Computed values

orthorhombic Pd9Au2Hg2InSb2 [Amm2]
functional: r2SCAN meta-GGA
modulus of rigidity: 36 GPa
Young's modulus E: 99 GPa

monoclinic Mn5O8 [C2/m]
functional: r2SCAN meta-GGA
modulus of rigidity: 59 GPa
Young's modulus E: 158 GPa

triclinic Ca7Mn8Si17O48 [P1]
functional: r2SCAN+U
modulus of rigidity: 55 GPa
Young's modulus E: 141 GPa

hexagonal Ca2MgRe3 [P63/mmc]
functional: r2SCAN meta-GGA
modulus of rigidity: 63 GPa
Young's modulus E: 162 GPa

tetragonal LiBaMgGaSiN4 [P42]
functional: r2SCAN+rVV10
modulus of rigidity: 77 GPa
Young's modulus E: 192 GPa

rhombohedral SrCa2CdO4 [R-3m]
functional: r2SCAN meta-GGA
modulus of rigidity: 62 GPa
Young's modulus E: 157 GPa

Al3VO6 [Pc]
functional: r2SCAN+U
modulus of rigidity: 126 GPa
Young's modulus E: 323 GPa

LaGdBi14Te16Se16 [P1]
functional: r2SCAN+rVV10
modulus of rigidity: 14 GPa
Young's modulus E: 36 GPa

cubic Mg3IrO6 [Ia-3]
functional: r2SCAN meta-GGA
modulus of rigidity: 79 GPa
Young's modulus E: 200 GPa

orthorhombic Zr6CuAu2 [Fmmm]
functional: r2SCAN meta-GGA
modulus of rigidity: 46 GPa
Young's modulus E: 123 GPa

rhombohedral RbAl6Si2F27 [R32]
functional: r2SCAN meta-GGA
modulus of rigidity: 38 GPa
Young's modulus E: 88 GPa

trigonal Hf4Zr2PbSnB10 [P3m1]
functional: r2SCAN meta-GGA
modulus of rigidity: 138 GPa
Young's modulus E: 326 GPa

orthorhombic InGaAs2 [Pmc21]
functional: r2SCAN+rVV10
modulus of rigidity: 36 GPa
Young's modulus E: 91 GPa

rhombohedral Zn2FeAl3O8 [R-3m]
functional: r2SCAN+U
modulus of rigidity: 101 GPa
Young's modulus E: 259 GPa

Cu6Sn5 [C2/c]
functional: r2SCAN meta-GGA
modulus of rigidity: 44 GPa
Young's modulus E: 113 GPa
observed: shear modulus = 32.68 GPa (293 K, from Young's modulus and Poisson's ratio measured in compression), Young's modulus = 130 GPa (nanoindentation)

orthorhombic ErRu3Si2 [Imma]
functional: r2SCAN meta-GGA
modulus of rigidity: 76 GPa
Young's modulus E: 203 GPa

L10-ordered MnGa
functional: r2SCAN meta-GGA
modulus of rigidity: 69 GPa
Young's modulus E: 168 GPa

monoclinic BiScO4 [P2/c]
functional: r2SCAN meta-GGA
modulus of rigidity: 69 GPa
Young's modulus E: 180 GPa

triclinic BiNiO3 [P-1]
functional: r2SCAN+U
modulus of rigidity: 66 GPa
Young's modulus E: 170 GPa

TaNbC2 [R-3m]
functional: r2SCAN meta-GGA
modulus of rigidity: 224 GPa
Young's modulus E: 546 GPa

Zr6ZnN [P-1]
functional: r2SCAN meta-GGA
modulus of rigidity: 49 GPa
Young's modulus E: 128 GPa

monoclinic La2NiHfO6 [P21/c]
functional: r2SCAN meta-GGA
modulus of rigidity: 72 GPa
Young's modulus E: 187 GPa

orthorhombic Ta10NbPd [Cmmm]
functional: r2SCAN meta-GGA
modulus of rigidity: 73 GPa
Young's modulus E: 195 GPa

rhombohedral BiSe [R-3m]
functional: r2SCAN+D4
modulus of rigidity: 12 GPa
Young's modulus E: 31 GPa

hexagonal HfRe3N6 [P63/mcm]
functional: r2SCAN meta-GGA
modulus of rigidity: 143 GPa
Young's modulus E: 359 GPa

Pb12Ti11TcO36 [P4mm]
functional: r2SCAN meta-GGA
modulus of rigidity: 47 GPa
Young's modulus E: 118 GPa

orthorhombic Pb2Ti3O8 [Pbam]
functional: r2SCAN meta-GGA
modulus of rigidity: 19 GPa
Young's modulus E: 46 GPa

orthorhombic Cs2K2ZnIn2As4 [Pccm]
functional: r2SCAN meta-GGA
modulus of rigidity: 9 GPa
Young's modulus E: 24 GPa

hexagonal SrNiO3 [P63cm]
functional: r2SCAN+U
modulus of rigidity: 52 GPa
Young's modulus E: 131 GPa

monoclinic PbCrO4 [P21/c]
functional: r2SCAN meta-GGA
modulus of rigidity: 22 GPa
Young's modulus E: 56 GPa

tetragonal CsTb7Ni4Cu12Si14As2 [P4/mmm]
functional: r2SCAN meta-GGA
modulus of rigidity: 57 GPa
Young's modulus E: 144 GPa

monoclinic Cu3Sc2IrO6 [C2/m]
functional: r2SCAN+U
modulus of rigidity: 34 GPa
Young's modulus E: 96 GPa